{"compound": "H₂NiO₂", "space_group": "P3̄m1", "method": "LDA+U", "largest spin moment on one atom [μB]": 1.709, "experiment": "ordered moment = 2 μB (beta, brucite type, powder, for Ni, neutron diffraction)"}
{"compound": "PtPdGeSi", "space_group": "Pmn2₁", "system": "(100)-oriented surface, 3.6 Å film", "method": "DFT (LDA)", "work function [eV]": 5.00}
{"compound": "TiSiC₂", "space_group": "R3m", "method": "DFT-PBE", "lowest optical phonon at the zone centre (negative if imaginary) [cm⁻¹]": 169.1}
{"compound": "Al2AsN", "space_group": "Cm", "system": "(010) surface, 7.1 Å film", "method": "DFT (r2SCAN)", "ionization energy [eV]": 4.59}
{"compound": "PtPd2NiSi4", "space_group": "Pm", "system": "neutral Pd-on-Pt antisite (site 2 of 2), 32-atom cell", "method": "DFT (r2SCAN)", "density of states within about 0.4 eV of the Fermi level [states/eV per atom]": 0.263}
{"compound": "Li₂Ga₂Te₃Se", "space_group": "Fmm2", "method": "DFT-PBEsol", "volume [Å³/atom]": 27.4}
{"compound": "InAl₃O₆", "space_group": "R3", "system": "v_Al[0] (site 3 of 3), 40-atom cell, from the pure elements", "method": "DFT-PBEsol", "formation energy [eV]": 12.02}
{"compound": "MoSiC2", "space_group": "P3m1", "system": "(11-20) surface, 6.2 Å film", "method": "PET-MAD-S 1.6 (machine-learned potential)", "surface energy [J/m2]": 1.92}
{"compound": "Si₃Sn₂Ge", "space_group": "Cm", "method": "PW91", "formation energy [eV/atom]": 0.11}
{"compound": "CoCu", "space_group": "P6̄m2", "system": "(112̄0)-oriented surface, 3.7 Å film", "method": "DFT-PBEsol", "density of states within about 0.2 eV of the Fermi level [states/eV per atom]": 1.089, "spin polarisation near the Fermi level [%]": -64.13, "largest spin moment on one atom [μB]": 1.898}
{"compound": "LaAlTa2O8", "space_group": "Cm", "method": "DFT (r2SCAN)", "formation energy [eV/atom]": -3.17}
{"compound": "Sc₂Se₂Te", "space_group": "R3̄m", "system": "2D sheet, 1 layer", "method": "DFT (r2SCAN)", "calculated band gap [eV]": 1.42}
{"compound": "HfO₂", "space_group": "Pbca", "system": "N_O (4-fold site), 1 in 32", "method": "DFT (r2SCAN)", "lattice constant a [Å]": 5.179, "lattice constant b [Å]": 5.311, "lattice constant c [Å]": 10.11, "mean distance from the doped site to its 4 nearest neighbours [Å]": 2.212, "change in volume per atom [%]": 0.322}
{"compound": "TiSe", "space_group": "Pnma", "system": "(100)-oriented surface, 12.8 Å film", "method": "DFT (LDA)", "remark": "doubtful: it includes the strain energy of another functional's geometry", "surface energy [J/m2]": 1.95}
{"compound": "Pd2InAs", "space_group": "Pmn21", "system": "(100) surface, 5.3 Å film", "method": "DFT-PBEsol", "remark": "doubtful: it includes the strain energy of another functional's geometry", "surface energy [J/m2]": 1.26}
{"compound": "CdSnSb2", "space_group": "R3m", "system": "(11-20) surface, 9.4 Å film", "method": "MACE-MPA-0 (machine-learned potential)", "surface energy [J/m2]": 0.30}
{"compound": "In₃As₂Sb", "space_group": "P1", "system": "As_Sb[0] (site 2 of 2), 24-atom cell", "method": "TPSS", "calculated gap between filled and empty levels [eV]": 0.000}
{"compound": "In₂AlAs₃", "space_group": "Cc", "system": "(010)-oriented surface, 12.8 Å film", "method": "DFT-PBE", "electron affinity [eV]": 4.17}
{"compound": "Na₂TaNbO₆", "space_group": "P4mm", "method": "vdW-DF2", "calculated band gap [eV]": 1.90}
{"compound": "Si₃C₂Ge", "space_group": "P3m1", "method": "DFT (r2SCAN)", "density of states within about 0.4 eV of the Fermi level [states/eV per atom]": 0.172}
{"compound": "In₂GaAs₃", "space_group": "I4̄m2", "system": "(100)-oriented surface, 8.4 Å film", "method": "vdW-DF", "electron affinity [eV]": 3.88}
{"compound": "Sn₄Se₃S₅", "space_group": "Cm", "method": "MACE-MPA-0+D3(BJ) (machine-learned potential)", "volume [Å³/atom]": 23.4}
{"compound": "AgCrTe₂", "space_group": "P3̄m1", "system": "(112̄0)-oriented surface, 6.3 Å film", "method": "DFT-PBEsol", "surface energy [J/m2]": 0.62}
{"compound": "Sc₂Al₃In₃O₁₂", "space_group": "R3", "method": "MACE-MPA-0 (machine-learned potential)", "shear modulus (Hill average) [GPa]": 82.25, "Young's modulus (Hill average) [GPa]": 212.9, "elastic constant C11 [GPa]": 316.6, "elastic constant C12 [GPa]": 148.5, "elastic constant C13 [GPa]": 97.67, "elastic constant C33 [GPa]": 254.4}